With hybrid DFT (HSE06), we obtain for CdTe (P6422, no. 181) a calculated lowest direct bandgap of 1.08 eV. In experiments on CdTe (zincblende, F-43m), the band gap is 1.43 eV (298 K).
Calculations on PbMgC2O6 (R32, no. 155) with r2SCANh yield a calculated lowest direct bandgap of 5.29 eV, a calculated fundamental gap including spin–orbit effects of 4.72 eV, a mass per unit volume of 5.01 g cm⁻³ and an energy above the convex hull of competing phases of 26 meV/atom.
Calculations on Sr3Sb2Te2S4 (R-3m) with hybrid DFT (HSE06) yield a calculated lowest direct bandgap of 1.27 eV.
Calculations on Cd2SeS (I-42d) with hybrid DFT (HSE06) yield a calculated lowest direct bandgap of 1.74 eV, a mass per unit volume of 5.12 g cm⁻³ and an energy above the convex hull of competing phases of 5 meV/atom.
Calculations on BiHg3Te4Br (P63mc) with hybrid DFT (HSE06) yield a calculated lowest direct bandgap of 1.70 eV.
With DFT (PBEsol), we obtain for cubic ZrBaO3 a calculated lowest direct bandgap of 3.35 eV. As measured, it has a smallest direct gap of 4.86 eV (cubic perovskite, UV-visible transmittance).
Calculations on MoSiSe3 (P-1) with r2SCAN+rVV10 yield a calculated lowest direct bandgap of 1.67 eV.
Calculations on PtS (P42/mmc) with r2SCAN+D4 yield a calculated lowest direct bandgap of 0.82 eV. Experiment gives it a band gap of 0.64 eV (thermal gap).
With hybrid DFT (HSE06), we obtain for RbCH4(HF2) (Cmc21, no. 36) a calculated lowest direct bandgap of 9.04 eV.
Calculations on SrTi2O4 (Cmcm) with r2SCAN+U yield a calculated lowest direct bandgap of 1.32 eV.
Calculations on Pt2PdI6 (P-1, no. 2) with hybrid DFT (HSE06) yield a calculated lowest direct bandgap of 1.73 eV.
Calculations on TcAsP3 (P-1, no. 2) with hybrid DFT (HSE06) yield a calculated lowest direct bandgap of 1.09 eV.
Calculations on InBiCs2Br6 (I4/m, no. 87) with hybrid DFT (HSE06) yield a calculated lowest direct bandgap of 1.41 eV.
Calculations on AlNaF4 (Cmcm, no. 63) with hybrid DFT (HSE06) yield a calculated lowest direct bandgap of 9.19 eV.
With hybrid DFT (HSE06), we obtain for BaSi2O5 (Pnma, no. 62) a calculated lowest direct bandgap of 6.77 eV.
Calculations on GeBr2Cl (C2/m) with hybrid DFT (HSE06) yield a calculated lowest direct bandgap of 3.99 eV.